Calculated properties

At the DFT-r2SCAN level, the point defect Cl_O in rutile RuO2 (on 1 of 16 sublattice sites) shows a unit-cell edge length a of 4.555 Å, a lattice parameter c of 3.140 Å, a mean dopant-site bond length (CN = 3) of 2.217 Å and a ΔV/V (per-atom volumes) of 4.057 %.

According to DFT-PBEsol, the point defect Mg_Sn in Si2GeSn [P-4m2] (25% Mg doping, +2% biaxial strain in the (001) plane) has a unit-cell edge length a of 4.156 Å, a lattice parameter c of 5.741 Å, a mean dopant-site bond length (CN = 4) of 2.590 Å and a ΔV/V (per-atom volumes) of 0.814 %.

According to r2SCAN+D3(BJ), W4Se7Te [Pm] has a unit-cell edge length a of 5.758 Å, a unit cell dimension b of 3.328 Å, a lattice parameter c of 13.27 Å and a conventional unit cell angle β of 90.04 deg.

According to r2SCAN+D3(BJ), the point defect Cl_Se (site 1 of 4) in MoSeTe [Pm] (on 1 of 8 sublattice sites) has a unit-cell edge length a of 6.110 Å, a unit cell dimension b of 3.379 Å, a lattice parameter c of 13.64 Å, a mean dopant-site bond length (CN = 3) of 2.635 Å and a ΔV/V (per-atom volumes) of 0.535 %.

According to DFT-PBE, Pb2SnS2Se [Cm] has a unit-cell edge length a of 7.415 Å, a unit cell dimension b of 4.260 Å, a lattice parameter c of 10.45 Å, a density ρ of 6.806 g cm⁻³, a ⟨dNN⟩ of 2.878 Å and a conventional unit cell angle β of 90.26 deg.

According to DFT-PBE, Al substituting for Zn in wurtzite ZnSe [P63mc] (under +2% of biaxial strain in the (0001) plane, 5.56% Al) has a unit-cell edge length a of 4.131 Å, a lattice parameter c of 6.552 Å, a mean dopant-site bond length (CN = 4) of 2.470 Å and a ΔV/V (per-atom volumes) of -0.114 %.

At the DFT-PBEsol level, Y2Sc3N5 [C2/m] shows a unit-cell edge length a of 10.85 Å, a unit cell dimension b of 3.279 Å and a lattice parameter c of 8.043 Å.

At the DFT-r2SCAN level, KCdSb [P4/nmm] shows a unit-cell edge length a of 4.827 Å, a lattice parameter c of 8.283 Å, a density ρ of 4.702 g cm⁻³, a ⟨dNN⟩ of 3.180 Å and a shortest nearest-neighbor distance of 2.979 Å. Measurements on KCdSb (P4/nmm) find a = 4.778, c = 8.277 Å (tetragonal, powder XRD).

According to DFT-PBEsol, the point defect As_Si (next to 2 Nb, 6 Si and 4 Ta) in NbTaSi2 [Pmm2] (doped with 25% arsenic) has a unit-cell edge length a of 3.261 Å, a unit cell dimension b of 3.804 Å, a lattice parameter c of 5.192 Å, a mean dopant-site bond length (CN = 12) of 2.883 Å and a ΔV/V (per-atom volumes) of 3.010 %.

According to DFT-r2SCAN, the point defect P_Si (site 3 of 5) in SiC [P3m1] (on 1 of 20 sublattice sites) has a unit-cell edge length a of 3.075 Å, a lattice parameter c of 12.55 Å, a mean dopant-site bond length (CN = 4) of 1.831 Å and a ΔV/V (per-atom volumes) of -0.522 %.

According to DFT-PBEsol, P substituting for Se (site 4 of 7) in a sheet of Pt4Se7Te (1 in 14) has a unit-cell edge length a of 3.757 Å, a unit cell dimension b of 6.511 Å, a thickness excluding van der Waals radii of 7.583 Å, a mean dopant-site bond length (CN = 3) of 2.394 Å and a ΔA_atom/A_atom of -0.335 %.

At the DFT-PBE level, CuAlCr4S8 [F-43m] shows a unit-cell edge length a of 9.963 Å. Experiment gives it a = 9.903 Å (cubic breathing pyrochlore (A-site ordered spinel), 25 K, powder XRD).

According to DFT-PBEsol, the point defect Ge_Si (next to 6 Co, 1 Ru and 6 Si) in Co3RuSi4 [R3] (on 1 of 16 sublattice sites) has a unit-cell edge length a of 6.327 Å, a lattice parameter c of 7.829 Å, a mean dopant-site bond length (CN = 13) of 2.614 Å and a ΔV/V (per-atom volumes) of 0.705 %.

At the r2SCAN+rVV10 level, Te substituting for I (site 3 of 6) in 6H-PbI2 [P3m1] (1 in 24) shows a unit-cell edge length a of 4.533 Å, a lattice parameter c of 21.23 Å, a mean dopant-site bond length (CN = 3) of 3.110 Å and a ΔV/V (per-atom volumes) of -1.022 %.

At the DFT-PBEsol level, CdAl2SnSb4 [Cm] shows a unit-cell edge length a of 14.84 Å, a unit cell dimension b of 4.478 Å, a lattice parameter c of 7.740 Å, a density ρ of 5.061 g cm⁻³, a ⟨dNN⟩ of 2.697 Å and a conventional unit cell angle β of 99.93 deg.

At the DFT-r2SCAN level, GaAlAs2 [Pmn21] shows a unit-cell edge length a of 4.013 Å, a unit cell dimension b of 8.028 Å, a lattice parameter c of 5.667 Å, a density ρ of 4.485 g cm⁻³, a ⟨dNN⟩ of 2.454 Å and a shortest nearest-neighbor distance of 2.453 Å.

According to DFT-PBE, a two-dimensional (2D) nanosheet of GeSiP2 has a unit-cell edge length a of 3.596 Å, a unit cell dimension b of 21.02 Å and a thickness excluding van der Waals radii of 4.857 Å.

According to DFT-PBE, TaMoN [P4/nmm] has a unit-cell edge length a of 3.094 Å, a lattice parameter c of 7.842 Å, a density ρ of 12.87 g cm⁻³, a ⟨dNN⟩ of 2.194 Å and a shortest nearest-neighbor distance of 2.185 Å. When TaMoN (P4/nmm) is measured, a = 3.081, c = 7.8 Å (Z phase, filled θ-CuTi type).

At the PBE+D3(BJ) level, Sn2SSe3 [P-3m1] shows a unit-cell edge length a of 7.581 Å, a lattice parameter c of 5.961 Å, a density ρ of 5.668 g cm⁻³, a ⟨dNN⟩ of 2.674 Å and an average interlayer distance d of 5.961 Å.

At the DFT-PBE level, the point defect Ag_Cu (site 1 of 2) in kesterite Cu2ZnSnSe4 (on 1 of 8 sublattice sites) shows a unit-cell edge length a of 5.806 Å, a lattice parameter c of 11.57 Å, a mean dopant-site bond length (CN = 4) of 2.619 Å and a ΔV/V (per-atom volumes) of 1.547 %.

At the DFT-PBEsol level, Pb substituting for Zr (next to 2 C and 4 N) in Zr4CN3 [Pm-3m] (25% Pb) shows a unit-cell edge length a of 4.694 Å, a mean dopant-site bond length (CN = 6) of 2.347 Å and a ΔV/V (per-atom volumes) of 7.565 %.

At the DFT-PBEsol level, the point defect S_C (next to 3 Ti and 3 V) in Ti3VC2N2 [R3m] (doped with 25% sulfur) shows a unit-cell edge length a of 3.007 Å, a lattice parameter c of 30.31 Å, a mean dopant-site bond length (CN = 6) of 2.492 Å and a ΔV/V (per-atom volumes) of 6.086 %.

According to DFT-PBE, S substituting for Br in Rb3Cl2Br [P-6m2] (1 in 4) has a unit-cell edge length a of 4.645 Å, a lattice parameter c of 12.56 Å, a mean dopant-site bond length (CN = 6) of 3.441 Å and a ΔV/V (per-atom volumes) of -0.622 %.

At the DFT (LDA) level, F substituting for S in Y4P2S3 [P-6m2] (1 in 9) shows a unit-cell edge length a of 7.948 Å, a lattice parameter c of 3.737 Å, a mean dopant-site bond length (CN = 4) of 2.400 Å and a ΔV/V (per-atom volumes) of -3.616 %.

According to DFT-PBEsol, N substituting for O in MgZnO2 [R-3m] (1 in 14) has a unit-cell edge length a of 3.013 Å, a lattice parameter c of 14.61 Å, a mean dopant-site bond length (CN = 6) of 2.110 Å and a ΔV/V (per-atom volumes) of 0.406 %.

According to DFT-PBEsol, BAlN2 [P-4m2] (at a (001) biaxial strain of -1%, indices referred to the ordered structure's axes) has a unit-cell edge length a of 2.769 Å and a lattice parameter c of 4.152 Å.

At the r2SCAN+D3(BJ) level, PbF4 [I4/mmm] shows a unit-cell edge length a of 4.289 Å, a density ρ of 6.580 g cm⁻³, a ⟨dNN⟩ of 2.046 Å and an average interlayer distance d of 3.884 Å. Experiment gives it a = 4.247, c = 8.03 Å (diffraction) and a density of 6.7 g/cm³ (293 K).

According to DFT-PBE, Cd3ZnTe4 [P3m1] has a unit-cell edge length a of 4.593 Å and a lattice parameter c of 15.14 Å.

At the DFT-PBE level, CuCo4AlSe8 [F-43m] shows a unit-cell edge length a of 10.14 Å.

At the DFT-PBEsol level, NaCl-type CsBr shows a unit-cell edge length a of 7.201 Å, a density ρ of 3.786 g cm⁻³, a ⟨dNN⟩ of 3.600 Å and a shortest nearest-neighbor distance of 3.600 Å. Experiment gives it a = 7.23 Å (β, rock-salt). Experiment gives CsBr (Pm-3m) a density of 4.44 g/cm³ (Tl-activated scintillator).

At the rev-vdW-DF2 level, Nb substituting for W in WMoSe2Te2 [P3m1] (1 in 4) shows a unit-cell edge length a of 3.443 Å, a lattice parameter c of 13.44 Å, a mean dopant-site bond length (CN = 6) of 2.674 Å and a ΔV/V (per-atom volumes) of 0.317 %.

According to PBE+D3(BJ), ZnZrI6 [R3] has a unit-cell edge length a of 7.076 Å and a lattice parameter c of 20.08 Å.